First-principles data

Ti2CO [I41/amd], (110) surface, 6.0 Å film
functional: r2SCAN
DOS within ~0.2 eV of EF: 0.553 states/eV per atom

HfSbTe [Immm], (100) slab, 9.6 Å thick layer
functional: PBEsol
DOS within ~0.2 eV of EF: 0.316 states/eV per atom

Ir3InAl2 [P4/mmm], (110) surface, 6.3 Å film
functional: WC
DOS within ~0.2 eV of EF: 0.692 states/eV per atom

Pt3Sb2 [Ibam]
functional: r2SCAN+D3(BJ)
DOS within ~0.2 eV of EF: 0.285 states/eV per atom

V3Ag2 [I4/mmm], (110) slab, 4.2 Å thick layer
functional: r2SCAN
DOS within ~0.2 eV of EF: 1.010 states/eV per atom

CoZnSn, film with its surfaces parallel to the (100) planes, ca. 10 Å thick, in the ordered crystal's own setting, outermost Co sites occupied by Cu
functional: LDA
DOS within ~0.2 eV of EF: 0.515 states/eV per atom

TiNi2CuAl2 [Amm2], (010) slab, 6.3 Å thick layer
functional: LDA
DOS within ~0.2 eV of EF: 0.735 states/eV per atom

WRu3Al2 [P4/mmm], (101) surface, 11.4 Å film
functional: LDA
DOS within ~0.2 eV of EF: 0.639 states/eV per atom

ErPt [Pnma]
functional: HSE06
DOS within ~0.2 eV of EF: 0.473 states/eV per atom
spin polarisation of the electronic states near the Fermi level: 6.43 %
largest local spin magnetic moment μ_spin: 3.038 μ_B
experimental value: ordered moment = 8.1 μB (polycrystal, for Er, 4.2 K, neutron diffraction)

Ca2Cu3, film with its surfaces parallel to the (10-10) planes, thickness: approx. 11 Å
functional: r2SCAN
remark: doubtful
DOS within ~0.2 eV of EF: 0.593 states/eV per atom

RuNi2Cu2Al5 [P4/mmm], (110) slab, 8.4 Å thick layer
functional: MS-PBEl
DOS within ~0.2 eV of EF: 0.407 states/eV per atom

TaW4S8Se2 [Cm], 2D form, 2 ML
functional: HSE06+D3(BJ)
DOS within ~0.2 eV of EF: 0.181 states/eV per atom

Ag3Cu7 [P4/mmm], (101) slab, 5.6 Å thick layer
functional: LDA
remark: doubtful
DOS within ~0.2 eV of EF: 0.356 states/eV per atom

YGa3Al2 [P-3m1], (10-10) slab, 11.7 Å thick layer
functional: LDA
DOS within ~0.2 eV of EF: 0.402 states/eV per atom

AuAl2, (311) film, about 13 Å thick, with Sn for the outermost Al
functional: PBEsol
DOS within ~0.2 eV of EF: 0.380 states/eV per atom

Ac2Cu2O5 [C2/m], (001) surface, 9.8 Å film
functional: r2SCAN
DOS within ~0.2 eV of EF: 0.205 states/eV per atom

Y2Rh2Zn [C2/c], (010) slab, 10.6 Å thick layer
functional: r2SCAN
DOS within ~0.2 eV of EF: 0.563 states/eV per atom

Ta4C2SbAs [P-6m2], (11-20) slab, 8.3 Å thick layer
functional: HSE12s
DOS within ~0.2 eV of EF: 0.436 states/eV per atom

Fe5Co6Al [Immm], (001) slab, 17.9 Å thick layer
functional: r2SCAN
DOS within ~0.2 eV of EF: 0.316 states/eV per atom
spin polarisation of the electronic states near the Fermi level: -7.74 %
largest local spin magnetic moment μ_spin: 3.145 μ_B

BaYZn2Ge2 [P-3m1], (11-20) slab, 6.4 Å thick layer
functional: r2SCAN+SOC
DOS within ~0.2 eV of EF: 0.429 states/eV per atom

Mn [P63/mmc], (0001) surface, 9.9 Å film
functional: vdW-DF2
DOS within ~0.2 eV of EF: 1.157 states/eV per atom

HfAuN [Pmmn], (100) slab, 9.2 Å thick layer
functional: PBEsol
DOS within ~0.2 eV of EF: 0.215 states/eV per atom

Zr2Ge, film with its surfaces parallel to the (100) planes, approximately 8 Å thick, with Sb on the outermost Ge sites
functional: HSE06
DOS within ~0.2 eV of EF: 0.789 states/eV per atom

Sc5Pt4Sn [P4/mmm], (110) slab, 9.2 Å thick layer
functional: PBEsol
DOS within ~0.2 eV of EF: 0.491 states/eV per atom

CuSnSb2 [I-42d], (110) slab, 4.3 Å thick layer
functional: HSE06
remark: doubtful
DOS within ~0.2 eV of EF: 0.564 states/eV per atom

Mg2YAu2 [I4/mmm], (100) slab, 6.1 Å thick layer
functional: PBEsol
DOS within ~0.2 eV of EF: 0.624 states/eV per atom

Hf2GaC [R-3m], (11-20) surface, 8.1 Å film
functional: r2SCAN+SOC
DOS within ~0.2 eV of EF: 0.500 states/eV per atom

TiSe [Pnma]
functional: mTASK
DOS within ~0.2 eV of EF: 0.451 states/eV per atom

Ta2W3Mo2 [R-3m], (0001) surface, 12.9 Å film
functional: LDA
DOS within ~0.2 eV of EF: 0.846 states/eV per atom

Ag3SeF2 [Immm], (010) slab, 5.2 Å thick layer
functional: HSE06
DOS within ~0.2 eV of EF: 0.185 states/eV per atom

AgCu [P4/mmm], (110) slab, 8.2 Å thick layer
functional: PBEsol
remark: doubtful
DOS within ~0.2 eV of EF: 0.351 states/eV per atom

Pt2NiCu9 [P-3m1], (0001) slab, 6.3 Å thick layer
functional: PBEsol
DOS within ~0.2 eV of EF: 0.557 states/eV per atom